Calculated properties

Compound, Space group, Case, Theory, Volume [Å³/atom], measured
Nb2Ta, Cmcm, -, r2SCAN, 18.0, -
Bi2Sc6SbS3, C2/m, -, HSE06, 21.5, -
TaAlCa2O6, Fm-3m, -, r2SCAN+rVV10, 11.2, -
SnCoLi2S4, I-42m, -, PBEsol, 20.2, "SnCoLi2S4 (Pc): volume = 21.15 Å³/atom (296 K, diffraction)"
full-Heusler AlFe2Ta, Fm-3m, -, PET-OMat-S (machine-learned potential), 12.9, -
Y5SbAs4, Immm, -, r2SCAN, 25.7, -
HfMg2GeSe6, R3, -, vdW-DF-cx, 23.9, -
NbTaSnO6, Cm, "(001) biaxial strain, ε = -0.5%", SevenNet-l3i5 (machine-learned potential), 14.9, -
ZnSnSe2, R3m, -, PET-OMat-S+D3(BJ) (machine-learned potential), 26.9, -
TlCaSbBr5Cl, P1, -, PBEsol, 35.2, -
ScRh2NiB, P4/mmm, -1.5% biaxial strain in the (110) plane, TM, 12.7, -
NaBTiO4, I-4, -, HISS, 12.5, -
LaNiAs, I41md, -, LDA, 19.4, -
NaIBr6, R-3, -, PBEsol, 32.0, -
NbHfTi2C4, P4mm, -, PBEsol, 10.8, -
Y6TeS12, R-3, -, r2SCAN, 23.9, -